Q: What does DD-r²SCANH give for NaIn₃P₂Te₂ (#115) (cell parameters taken from NaIn₃P₂Se₂)?
A: The calculated smallest valence-to-conduction band gap at the same k-point is 2.002 eV.

Q: What does rev-vdW-DF2 give for Cd₅HgS₄Se₂ (#156)?
A: The calculated smallest valence-to-conduction band gap at the same k-point is 0.307 eV.

Task: estimate the evGW0@r²SCAN result for SnSbO₂I (#107).
Answer: calculated smallest valence-to-conduction band gap at the same k-point 2.542 eV

Q: What does HSE06 give for Ba₂InO₃Br (#129)?
A: The calculated smallest valence-to-conduction band gap at the same k-point is 3.804 eV.

Q: What does GLLB-SC give for GaAlN₂ (#156) (under 3 GPa pressure)?
A: The calculated smallest valence-to-conduction band gap at the same k-point is 4.723 eV.

Q: What does r2SCAN give for Rb₂Zn₂PAs (#187)?
A: The calculated smallest valence-to-conduction band gap at the same k-point is 0.800 eV.

Task: estimate the LDA result for GaAl₂N₃ (#119) ((001)-plane biaxial strain: -1%).
Answer: calculated smallest valence-to-conduction band gap at the same k-point 3.635 eV
In the lab, GaAl2N3 (alloy, P63mc) shows a band gap of 4.87 eV (film, optical transmittance and reflectance).

Task: estimate the HSE06 result for Te₂SeSO₈ (#8) ((010)-plane biaxial strain: +1%).
Answer: calculated smallest valence-to-conduction band gap at the same k-point 4.409 eV

Q: What does LDA give for CdZn₃Se₃Te (#156) (cell parameters taken from MgZn₃Se₃Te)?
A: The calculated smallest valence-to-conduction band gap at the same k-point is 0.278 eV.

Q: What does HISS+SOC give for TaPO₅ (#129)?
A: The calculated smallest valence-to-conduction band gap at the same k-point is 6.894 eV.

Task: estimate the BEEF-vdW result for TiSiC2 (P-4m2) (at 4.5 GPa).
Answer: calculated smallest valence-to-conduction band gap at the same k-point 0.533 eV

Task: estimate the HSE06 result for MgTlAs (P4/nmm).
Answer: calculated smallest valence-to-conduction band gap at the same k-point 0.963 eV

Task: estimate the LDA result for Sc2TlO4F (C2/m).
Answer: calculated smallest valence-to-conduction band gap at the same k-point 1.841 eV

Q: What does DSH give for InB4N5 (Imm2) (at 4.5 GPa) (remark: doubtful: differences from other cells or methods may come from unequal k-meshes, smearings or other settings)?
A: The calculated smallest valence-to-conduction band gap at the same k-point is 4.179 eV.

Q: What does PBEsol give for SrAl₂C₂ (#164) ((0001)-plane biaxial strain: -1%)?
A: The calculated smallest valence-to-conduction band gap at the same k-point is 1.244 eV.

Task: estimate the r²SCAN+D3(BJ) result for BiInSb₂S₆ (#8) (under 2 GPa pressure).
Answer: calculated smallest valence-to-conduction band gap at the same k-point 1.164 eV

Q: What does HSE06 give for Ag₂HgSiSe₂Te₂ (#42)?
A: The calculated smallest valence-to-conduction band gap at the same k-point is 0.777 eV.

Q: What does HSEsol give for InAl₂N₃ (#44) ((010)-plane biaxial strain: -0.5%)?
A: The calculated smallest valence-to-conduction band gap at the same k-point is 2.965 eV.

Task: estimate the PBEsol+D3(BJ) result for Ga₄Te₃Se (#156) (strained +0.75% in shear between [0001] and [112̄0]).
Answer: calculated smallest valence-to-conduction band gap at the same k-point 0.414 eV

Task: estimate the HSE06 result for LuSnSbO₆ (#149).
Answer: calculated smallest valence-to-conduction band gap at the same k-point 4.792 eV

Task: estimate the HSE06 result for Ga₃Al₂N₄P (#8).
Answer: calculated smallest valence-to-conduction band gap at the same k-point 1.417 eV and m_h* (harmonic average over directions) 0.379 m₀

Q: What does r2SCAN give for ZrPtGe (F-43m) (-1.5% biaxial strain in the (001) plane)?
A: The calculated smallest valence-to-conduction band gap at the same k-point is 2.112 eV.

Q: What does HISS give for Sn3NO4F3 (R3) (at 2.5 GPa)?
A: The calculated smallest valence-to-conduction band gap at the same k-point is 2.976 eV.

Q: What does DD-RSH-CAM give for BN (#216) ((111)-plane biaxial strain: +0.5%)?
A: The calculated smallest valence-to-conduction band gap at the same k-point is 11.69 eV.
Experiment gives BN (hexagonal (h-BN), P63/mmc) a smallest direct gap of 6.45 eV (film, doped, 300 K, photocurrent excitation spectroscopy).